[MACE-MPA-0+D3(BJ) (machine-learned potential)] rhombohedral O3 Si1 Zn1 [R3m]: bulk modulus = 76 GPa [observed: O3 Si1 Zn1 (clinopyroxene P21/c): bulk modulus = 68 GPa (high-pressure phase)]
[WC] rhombohedral Al2 Bi2 Ga3 P3 [R3m]: density of states within about 0.2 eV of the Fermi level = 0.132 states/eV per atom
[DFT-PBEsol] monoclinic ordered Hf0.25Zr0.5Ti0.25O2 [P2], +1.5% shear strain between [010] and [001]: electron effective mass = 0.83 m_e
[vdW-DF-cx] Pd2GeSi [P21], on the lattice of Ni2GeSi: density of states within about 0.2 eV of the Fermi level = 0.245 states/eV per atom
[DFT (LDA)] orthorhombic Ag1 Ir1 [Cmmm]: calculated band gap = 0.00 eV
[DFT (LDA)] monoclinic Hf3 Mo1 N2 [Cc]: density of states within about 0.4 eV of the Fermi level = 0.436 states/eV per atom
[PBE+D3(BJ)] GaS [P63mc], on the lattice of GaSe: mean distance to the nearest neighbour = 2.401 Å, mean distance from the S site to its 3 nearest neighbours = 2.401 Å
[DFT (LDA)] SiO2 [P6222], at 5 GPa: volume = 12.9 Å³/atom [observed: SiO2 (P6222) at ambient pressure: volume = 13.23 Å³/atom (diffraction)]
[MACE-MPA-0+D3(BJ) (machine-learned potential)] tetragonal O2 Ti1 [I41/amd], on the lattice of HfO2: lowest optical phonon at the zone centre (negative if imaginary) = -278.6 cm⁻¹
[GFN1-xTB (tight binding)] monoclinic ordered Pb3Hg0.5Zn0.5Se4 [P2/m]: volume = 25.1 Å³/atom
[PET-OMat-S (machine-learned potential)] ScTaH2 [Pmmm], +0.75% biaxial strain in the (001) plane: energy relative to the unstrained cell = 0.635 meV/atom, mean in-plane stress, positive in tension = 1.180 GPa
[DFT-r2SCAN] orthorhombic Ir1 Pt1 Si2 [Pmn21], +1% uniaxial strain along [100]: density of states within about 0.2 eV of the Fermi level = 0.123 states/eV per atom, energy relative to the unstrained cell = 1.081 meV/atom, uniaxial stress, positive in tension = 2.382 GPa
[DFT-PBE] hexagonal As7 Li2 Ni12 [P-6]: magnetic moment = 0.00 μB/atom
[PET-MAD-S 1.6 (machine-learned potential)] monoclinic Ga1 In5 P6 [Cm] (remark: without LO-TO splitting): highest zone-center phonon = 346 cm-1
[MACE-MPA-0 (machine-learned potential)] NaTi2CAs [P4mm]: bulk modulus = 59 GPa
[PET-OMat-S (machine-learned potential)] hexagonal Mg1 Na2 Sn1 [P63/mmc], +3% biaxial strain in the (0001) plane (remark: without LO-TO splitting): highest zone-center phonon = 200 cm-1
[DFT (LDA)] GaAlAsSb [P3m1], -0.8% uniaxial strain along [0001]: energy relative to the unstrained cell = 0.619 meV/atom, uniaxial stress, positive in tension = -1.008 GPa
[DFT-PBEsol] orthorhombic Ge1 Pb2 Sn2 [Imm2]: elastic Debye temperature = 153.9 K
[r2SCAN+rVV10] orthorhombic Hf1 N5 Nb4 [Immm], at 10 GPa: density of states within about 0.2 eV of the Fermi level = 0.327 states/eV per atom
[DFT-r2SCAN] cubic Li8 O1 Te3 [Pm-3m]: calculated smallest direct gap = 2.130 eV
[PET-MAD-S 1.6 (machine-learned potential)] monoclinic Ir1 Si2 Ti1 [P21/m], -1% biaxial strain in the (001) plane: energy relative to the unstrained cell = 1.867 meV/atom, mean in-plane stress, positive in tension = -2.065 GPa
[vdW-DF2] WMoO4 [P-6m2] (remark: doubtful: it includes the strain energy of another functional's geometry): formation energy = -2.11 eV/atom
[vdW-DF-cx] 2H-MoTe2: volume = 25.1 Å³/atom [observed: volume = 24.96 Å³/atom (diffraction)]
[HSE06@PBE] monoclinic ordered InTe0.5S0.5 [P2/m]: calculated band gap = 0.78 eV